Computed values

bismuth tungsten oxide (Bi₂WO₆) (Aea2, no. 41); HSE06 hybrid DFT; electronic permittivity 5.35; refractive index 2.31; birefringence 0.044; reflectance below the gap 0.157; electronic polarisability 17.7 Å³ per formula unit
Ba₂BiTaS₆ (barium bismuth tantalum sulfide) (C2/m, no. 12); r2SCAN and r2SCAN+rVV10 (remark: has imaginary modes); electronic permittivity 10.5; refractive index 3.24; birefringence 0.093; reflectance below the gap 0.279; electronic polarisability 47.0 Å³ per formula unit; highest polar longitudinal frequency 363 cm-1
VRbOF₃ (Pbam, no. 55); HSE06 hybrid DFT; electronic permittivity 2.29; refractive index 1.51; birefringence 0.040; reflectance below the gap 0.042; electronic polarisability 6.92 Å³ per formula unit
Ca2HfTiO6 (P21/c); r2SCAN meta-GGA; electronic permittivity 4.76; ionic permittivity 45.0; refractive index 2.18; birefringence 0.017; reflectance below the gap 0.138; electronic polarisability 15.8 Å³ per formula unit
Pr₃WO₉B (P6₃, no. 173); HSE06 hybrid DFT; electronic permittivity 3.92; refractive index 1.98; birefringence 0.016; reflectance below the gap 0.108; electronic polarisability 21.9 Å³ per formula unit
Hg4OF6 (P63mc); HSE06 hybrid DFT; electronic permittivity 3.57; refractive index 1.89; birefringence 0.020; reflectance below the gap 0.095; electronic polarisability 17.4 Å³ per formula unit
CuK₂Cs₄Si₂O₈ (P4₂/mnm, no. 136); r2SCAN and HSE06; electronic permittivity 2.76; ionic permittivity 5.74; refractive index 1.66; birefringence 0.019; reflectance below the gap 0.062; electronic polarisability 29.5 Å³ per formula unit
CuMg₂InS₄ (copper magnesium indium sulfide) (I4̄2m, no. 121); HSE06 hybrid DFT; electronic permittivity 4.95; refractive index 2.22; birefringence 0.069; reflectance below the gap 0.144; electronic polarisability 23.8 Å³ per formula unit
orthorhombic yttrium tungstate; r2SCAN meta-GGA; electronic permittivity 2.65; ionic permittivity 3.48; refractive index 1.63; birefringence 0.020; reflectance below the gap 0.057; electronic polarisability 30.4 Å³ per formula unit
Ag2VO2(PO4) (C2/m); r2SCAN meta-GGA (remark: has imaginary modes); electronic permittivity 4.59; ionic permittivity 12.8; refractive index 2.14; birefringence 0.191; reflectance below the gap 0.132; electronic polarisability 15.9 Å³ per formula unit
Gd2S3-type Sc2O3 (Pnma); HSE06 hybrid DFT; electronic permittivity 4.67; refractive index 2.16; birefringence 0.071; reflectance below the gap 0.135; electronic polarisability 6.79 Å³ per formula unit; vs lab value: Sc2O3 (Ia-3): electronic permittivity = 4 (from n squared); Sc2O3 (cubic, Ia-3): refractive index = 1.9943 (at 589 nm)
h-BN (P63/mmc); HSE06 hybrid DFT; electronic permittivity 3.77; refractive index 1.94; birefringence 0.460; reflectance below the gap 0.103; electronic polarisability 2.03 Å³ per formula unit; vs lab value: electronic permittivity = 4.95 (hexagonal, along a), refractive index = 1.8 (hexagonal), size of the birefringence = 0.9 (hexagonal layered (hBN), single crystal, at 250 nm, optically negative, imaging spectroscopic ellipsometry)
elpasolite InNaK₂F₆; HSE06 hybrid DFT; electronic permittivity 1.95; refractive index 1.40; birefringence 0.000; reflectance below the gap 0.027; electronic polarisability 8.95 Å³ per formula unit
antifluorite dipotassium selenide; HSE06 hybrid DFT; electronic permittivity 3.02; refractive index 1.74; birefringence 0.000; reflectance below the gap 0.073; electronic polarisability 10.7 Å³ per formula unit
thallous chloroplatinate (Tl₂PtCl₆) (Fm3̄m, no. 225); HSE06 hybrid DFT; electronic permittivity 4.11; refractive index 2.03; birefringence 0.000; reflectance below the gap 0.115; electronic polarisability 27.7 Å³ per formula unit
SrTe₂F₁₀ (C2/c, no. 15); r2SCAN and r2SCAN+rVV10; electronic permittivity 2.58; ionic permittivity 6.93; refractive index 1.61; birefringence 0.079; reflectance below the gap 0.054; electronic polarisability 14.8 Å³ per formula unit